1. SrRhAg2F8 (space group I-4m2), 6 GPa: r²SCAN cell parameter a 5.388 Å, unit cell dimension c 10.62 Å, density ρ 6.014 g/cm³, average nearest-neighbour interatomic distance 2.179 Å, shortest center-to-vertex distance in the Sr coordination polyhedron 2.420 Å, longest Sr–neighbour distance in the first coordination sphere 2.420 Å
2. Y2In3GaN6 (space group P4mm), 5 GPa: r²SCAN cell parameter a 3.321 Å, unit cell dimension c 13.77 Å, density ρ 7.391 g/cm³, average nearest-neighbour interatomic distance 2.228 Å, average nearest-neighbor distance at the 6-coordinate In site 2.337 Å
3. tetragonal scheelite BiVO4 (space group I41/a), -3% uniaxial strain along [001]: HSE06 cell parameter a 5.158 Å, unit cell dimension c 11.28 Å, density ρ 7.168 g/cm³, average nearest-neighbour interatomic distance 1.830 Å, shortest center-to-vertex distance in the O coordination polyhedron 1.710 Å, longest O–neighbour distance in the first coordination sphere 1.710 Å; vs measured: unstrained BiVO4 (pucherite, Pbcn): density 6.57 g/cm³ (calculated from X-ray cell); unstrained BiVO4 (tetragonal scheelite type, I41/a): a = 5.147, c = 11.722 Å
4. α-Zn3P2: PBEsol cell parameter a 7.969 Å, unit cell dimension c 11.22 Å, density ρ 4.810 g/cm³, average nearest-neighbour interatomic distance 2.339 Å; vs measured: a = 8.12, c = 11.47 Å (D5_9 type), density 4.55 g/cm³ (tetragonal, 286 K)
5. Ta5Nb2 (space group I4/mmm), -1.5% biaxial strain in the (001) plane: r²SCAN cell parameter a 3.253 Å, unit cell dimension c 23.56 Å, density ρ 14.53 g/cm³, average nearest-neighbour interatomic distance 2.846 Å, shortest center-to-vertex distance in the Ta coordination polyhedron 2.848 Å, longest Ta–neighbour distance in the first coordination sphere 2.858 Å
6. Cu2CdSnS2Se2 (space group Fmm2): HSE06 cell parameter a 8.090 Å, lattice parameter b 8.138 Å, unit cell dimension c 11.23 Å, density ρ 5.211 g/cm³, average nearest-neighbour interatomic distance 2.409 Å
7. Sc2Ag2Cu2InGa (space group P-4m2): r²SCAN (remark: doubtful: the k-mesh, or the interpolation on it, may be too coarse) cell parameter a 4.554 Å, unit cell dimension c 6.510 Å
8. Y2FeAu (space group P4/mmm), biaxially strained by +1.5% in the (001) plane: PBEsol cell parameter a 3.457 Å, unit cell dimension c 6.883 Å, density ρ 8.692 g/cm³, average nearest-neighbour interatomic distance 2.958 Å, shortest center-to-vertex distance in the Au coordination polyhedron 3.057 Å, longest Au–neighbour distance in the first coordination sphere 3.457 Å
9. ZrCrSi4C6 (space group Pmm2), under uniaxial strain of -3% in the [001] direction: r²SCAN cell parameter a 3.189 Å, lattice parameter b 3.197 Å, unit cell dimension c 13.28 Å, density ρ 4.016 g/cm³, average nearest-neighbour interatomic distance 1.917 Å, shortest center-to-vertex distance in the Cr coordination polyhedron 1.901 Å
10. LiSbS2 (space group Pnma), 3 GPa: HSE06 cell parameter a 5.771 Å, lattice parameter b 3.800 Å, unit cell dimension c 14.91 Å, density ρ 3.915 g/cm³, average nearest-neighbour interatomic distance 2.390 Å, average nearest-neighbor distance at the 4-coordinate Li site 2.397 Å
11. C6H3Cl2NO2 (space group P21/m), 4 GPa: r2SCAN+D3(BJ) cell parameter a 3.487 Å, lattice parameter b 13.02 Å, unit cell dimension c 6.502 Å, density ρ 2.179 g/cm³, average nearest-neighbour interatomic distance 1.266 Å, shortest center-to-vertex distance in the O coordination polyhedron 1.226 Å; vs measured: C6H3Cl2NO2 (P21/m): a = 3.812, b = 13.645, c = 6.898 Å (single crystal, 100 K, single-crystal X-ray diffraction, on the paper's own axes)
12. PbTi2SnO6 (space group Fm-3m), 8 GPa: HSE06 cell parameter a 7.731 Å, density ρ 7.441 g/cm³, average nearest-neighbour interatomic distance 2.093 Å, shortest center-to-vertex distance in the O coordination polyhedron 1.933 Å, longest O–neighbour distance in the first coordination sphere 1.933 Å, ΔV/V0 -3.678 %
13. MnNi5 (space group Cmmm): PBEsol cell parameter a 3.484 Å, lattice parameter b 10.48 Å, unit cell dimension c 3.503 Å, density ρ 9.049 g/cm³, average nearest-neighbour interatomic distance 2.452 Å
14. Ca2MgTl4Al2 (space group P-1): PBEsol cell parameter a 4.839 Å, lattice parameter b 6.163 Å, unit cell dimension c 8.466 Å, density ρ 7.288 g/cm³, average nearest-neighbour interatomic distance 2.919 Å
15. Co2AuCu2In (space group P3m1): PBEsol cell parameter a 4.206 Å, unit cell dimension c 5.235 Å, density ρ 11.53 g/cm³, average nearest-neighbour interatomic distance 2.547 Å, shortest center-to-vertex distance in the Co coordination polyhedron 2.539 Å, longest Co–neighbour distance in the first coordination sphere 2.970 Å
16. Pb3MoO6 (space group C2/m), -1% biaxial strain in the (001) plane: HSE06 cell parameter a 9.829 Å, lattice parameter b 5.718 Å, unit cell dimension c 6.399 Å, density ρ 8.781 g/cm³, average nearest-neighbour interatomic distance 2.063 Å, shortest center-to-vertex distance in the O coordination polyhedron 1.849 Å
17. Cu3Se2 (space group R32), at 4 GPa: r²SCAN cell parameter a 6.179 Å, unit cell dimension c 7.281 Å, density ρ 7.213 g/cm³, average nearest-neighbour interatomic distance 2.426 Å, shortest center-to-vertex distance in the Cu coordination polyhedron 2.426 Å, longest Cu–neighbour distance in the first coordination sphere 2.610 Å; vs measured: Cu3Se2 (umangite, tetragonal, P-421m) at ambient pressure: density 6.604 g/cm³ (298 K, natural mineral)
18. CaTa2O6 (space group C2/m): HSE06 cell parameter a 9.996 Å, lattice parameter b 3.822 Å, unit cell dimension c 7.277 Å, density ρ 6.629 g/cm³, average nearest-neighbour interatomic distance 1.925 Å, β (conventional cell) 116.2 °
19. Pt2Ni3Al5 (space group P2/m), +2.4% uniaxial strain along [001]: r²SCAN cell parameter a 6.499 Å, lattice parameter b 2.946 Å, unit cell dimension c 6.727 Å, density ρ 9.046 g/cm³, average nearest-neighbour interatomic distance 2.518 Å, shortest center-to-vertex distance in the Pt coordination polyhedron 2.581 Å
20. NbAs2 (space group C2/m), biaxially strained by +2.4% in the (001) plane: r²SCAN cell parameter a 9.595 Å, lattice parameter b 3.497 Å, unit cell dimension c 7.808 Å, density ρ 7.148 g/cm³, average nearest-neighbour interatomic distance 2.637 Å, shortest center-to-vertex distance in the Nb coordination polyhedron 2.679 Å; vs measured: NbAs2 (C2/m): a = 9.356, b = 3.382, c = 7.797 Å (powder XRD, on the paper's own axes); unstrained NbAs2 (monoclinic, C2/m): density 7.41 g/cm³
21. CsCdCoH6 (space group P312), at 9 GPa: HSE06 cell parameter a 4.562 Å, unit cell dimension c 5.733 Å, density ρ 4.988 g/cm³, average nearest-neighbour interatomic distance 1.680 Å, shortest center-to-vertex distance in the H coordination polyhedron 1.509 Å, longest H–neighbour distance in the first coordination sphere 1.509 Å
22. KCuC2N2 (space group R-3m): HSE06 (remark: doubtful: two programs disagree under PBEsol) cell parameter a 4.360 Å
23. Sc3C2Ge (space group P63/mmc), biaxially strained by -0.75% in the (11-20) plane: PBEsol cell parameter a 3.244 Å, unit cell dimension c 19.60 Å, density ρ 4.273 g/cm³, average nearest-neighbour interatomic distance 2.362 Å, shortest center-to-vertex distance in the Ge coordination polyhedron 2.984 Å, longest Ge–neighbour distance in the first coordination sphere 3.282 Å
24. Ba2SnIn (space group Cm): r²SCAN cell parameter a 8.353 Å, lattice parameter b 4.823 Å, unit cell dimension c 9.768 Å, density ρ 4.473 g/cm³, average nearest-neighbour interatomic distance 3.198 Å, β (conventional cell) 106.5 °